First-principles data

Measurements on SbBr3 (phase not stated) find a density of 4.35 g/cm³ (298 K). When monoclinic SbBr3 (antimony(III) bromide) (space group C2/m, No. 12) is calculated with PBE+D3(BJ), the a-axis lattice constant is 6.980 Å, the lattice constant b is 12.10 Å, the lattice parameter c is 6.806 Å, the density is 4.437 g cm⁻³, the mean NN distance is 2.823 Å and the conventional-cell β is 109.7 °.

We ran DFT (PBEsol) on a (11-20)-oriented hexagonal titanium diboride surface (10.6 Å film) and found that its surface energy σ is 4.46 J/m2.

We ran SCAN on a (001)-oriented B1 lithium bromide surface (16.2 Å film) and found that its ionization potential (IP) is 6.91 eV.

We ran DFT (PBEsol) on rhombohedral Cs2NaGaCl6 (space group R-3m, No. 166) and found that its formation energy per atom is -1.72 eV/atom.

We ran DFT (PBEsol) on a neutral Ag-on-Li antisite (4-fold site) in LiAgSe (space group P21) (24-atom cell) and found that its mean radial displacement of the defect's first coordination shell (positive outward) is 0.091 Å and its greatest distance moved by any host atom is 0.448 Å.

We ran DFT-LDA on a neutral nitrogen monovacancy (next to 1 Hf and 3 Zr) in rhombohedral HfZrN2Cl2 (space group R3m, No. 160) (24-atom cell) (remark: doubtful) and found that its total spin magnetic moment of the cell is 0.001 μB and its maximum site-projected spin moment is 0.000 μB.

When cubic ScGa2 (space group Fd-3m, No. 227) is calculated with DFT (PBEsol), the density is 6.034 g cm⁻³, the mean NN distance is 2.769 Å, the a-axis lattice constant is 7.405 Å and the avg. distance from Ga to its 6 NNs is 2.618 Å.

We ran r2SCAN meta-GGA on a (11-20)-oriented rhombohedral AuCrS2 surface (space group R-3m, No. 166) (7.1 Å film) and found that its E_vac − E_CBM is 4.98 eV.

We ran MACE-MPA-0+D3(BJ) (machine-learned potential) on an ultrathin sheet of monoclinic PbGeAs2 (space group Cm, No. 8) (1 layer) and found that its formation energy per atom is 0.30 eV/atom.

When monoclinic Pd2GeSi (space group P2_1, No. 4) is calculated with DFT (PBE), the a-axis lattice constant is 4.963 Å, the lattice constant b is 4.722 Å, the lattice parameter c is 5.419 Å, the density is 8.249 g cm⁻³, the mean NN distance is 2.501 Å and the conventional-cell β is 96.35 °.

We ran DFT (PBEsol) on orthorhombic Pd2SeO (space group Fmmm, No. 69) and found that its avg. distance from Se to its 4 NNs is 2.334 Å.

Experiment gives the (110) surface of Mo (Im-3m) a work function of 4.95 eV ((110) face). We ran r2SCAN+SOC on the (110) surface of Mo (space group Im-3m) (6.7 Å film) and found that its work function Φ is 4.70 eV.

We ran PBE+D3(BJ) on monoclinic HfZrS3Se (space group Pm, No. 6) and found that its bulk modulus B0 is 38 GPa.

When β-brass (CuZn) (space group Pm-3m, No. 221) is calculated with DFT (PBEsol), the N(E) within ~0.2 eV of EF is 0.253 states/eV per atom and the mean Fermi speed is 12.80 10⁵ m/s.

Experiment gives bulk ZnSe (sphalerite, F-43m) a band gap of 2.58 eV (at Γ). We ran HSE06@PBE on a (10-10)-oriented 4H-zinc(II) selenide surface (space group P6_3mc, No. 186) (3.4 Å film) and found that its calculated band gap Eg is 3.17 eV.

We ran PBEsol+D3 on an ultrathin sheet of tolbachite (cupric chloride) (space group C2/m, No. 12) (1 layer) and found that its net magnetization is 0.33 μ_B/atom.

When a neutral N vacancy (next to 6 Sc) in YSc2N3 (space group P-3m1) (24-atom cell, from the pure elements) is calculated with DFT (PBEsol), the ΔEf is 3.55 eV.

When monoclinic Mo2SSe3 (space group Cm, No. 8) is calculated with HSE06@PBE, the calculated smallest direct gap is 1.703 eV.

We ran DFT (PBEsol) on a (11-20)-oriented trigonal ScAlN2 surface (space group P3m1, No. 156) (10.0 Å film) and found that its ionization potential (IP) is 4.33 eV.

When a (100)-oriented orthorhombic SnGe surface (space group Pmna, No. 53) (8.6 Å film, hydrogen-capped) is calculated with r2SCAN meta-GGA, the film thickness t between the outermost non-hydrogen atom centers is 6.682 Å and the shortest distance between non-H atoms is 2.452 Å.

We ran DFT (PBEsol) on monoclinic HfSnGe4Si2O16 (space group Cm, No. 8) and found that its electron effective mass is 0.31 m_e.

When monoclinic SnGeSi4 (space group Cm, No. 8) is calculated with AM05 (remark: doubtful: the gap is so narrow that the bands may be inverted), the electron effective mass is 0.26 m_e.

We ran MEAM (force field) on a (0001)-oriented trigonal MnFe2Ni9 surface (space group P-3m1, No. 164) (18.2 Å film) and found that its surface energy σ is 1.82 J/m2.

We ran HSE06 hybrid DFT on a neutral phosphorus-on-arsenic antisite defect (site 2 of 2) in orthorhombic Al4PAs3 (space group Amm2, No. 38) (64-atom cell) and found that its calculated largest energy gap near the Fermi level is 1.989 eV and its calculated HOMO-LUMO energy gap ΔEHL is 1.989 eV.

We ran DFT (PBEsol) on a (11-20)-oriented hexagonal ScZn2Te3H surface (space group P-6m2, No. 187) (7.8 Å film) and found that its distance between the top and bottom atomic planes of the slab is 7.260 Å and its minimum interatomic distance is 1.959 Å.

When P substituting for Se (site 3 of 6) in BiSb3Se6 (space group R3m) (16.7% P) is calculated with DFT-LDA, the calculated HOMO-LUMO energy gap ΔEHL is 0.000 eV.

We ran DFT (PBE) on a (111)-oriented cubic Co3Au surface (space group Pm-3m, No. 221) (8.4 Å film) and found that its work function Φ is 5.07 eV.

We ran DFT (PBEsol) on a (010)-oriented monoclinic Cd2Zn2Se3Te surface (space group Cm, No. 8) (6.3 Å film) and found that its calculated smallest direct gap is 1.795 eV.

We ran DFT (PBE) on a (001)-oriented surface of cubic SnSe2 (tin(IV) selenide) (space group Fd-3m, No. 227) (11.1 Å film) and found that its surface energy σ is 0.21 J/m2.

When trigonal Ga2AlAs3 (space group P3m1, No. 156) is calculated with CHGNet 0.3.0 (machine-learned potential), the mean atomic volume is 23.7 Å3/atom.

When a (110)-oriented cubic caesium iodide surface (16.5 Å film) is calculated with DFT (PBE), the surface energy σ is 0.10 J/m2.

In the lab, PtSi (Pnma) shows a formation enthalpy of -120 kJ/mol (298.15 K). We ran DFT-LDA on MnP-type platinum monosilicide (remark: doubtful: it includes the strain energy of another functional's geometry) and found that its formation energy per atom is -0.71 eV/atom.